Computed values

Calculations on Ca6Cu2PdAu3 [Cmmm] with DFT-PBEsol yield a bulk modulus K of 53 GPa.

With PET-OMAD-S (machine-learned potential), we obtain for cubic SrCaSn [F-43m, #216] a bulk modulus K of 28 GPa.

With DFT-PBEsol, we obtain for orthorhombic Ba2AgPd3Zn4 [C222, #21] a bulk modulus K of 63 GPa.

With PET-OMat-S (machine-learned potential), we obtain for orthorhombic LaAu3Al3 [Pmmn, #59] a bulk modulus K of 94 GPa.

With PET-OMAD-S (machine-learned potential), we obtain for monoclinic La4AgAuSi4 [Cm, #8] a bulk modulus K of 70 GPa.

With Stillinger-Weber (force field), we obtain for Cd2Zn6SeS5Te2 [Cm] a bulk modulus K of 77 GPa.

Experiment gives ZrSiO4 (I41/amd) a bulk modulus of 229.3 GPa (single crystal, 295 K, Voigt-Reuss-Hill average of measured adiabatic elastic constants). With DFT-PBEsol, we obtain for ZrSiO4 [I41/amd] a bulk modulus K of 221 GPa.

With HSEsol, we obtain for hexagonal CaRuO3 (calcium ruthenium trioxide) [P6322, #182] a bulk modulus K of 127 GPa.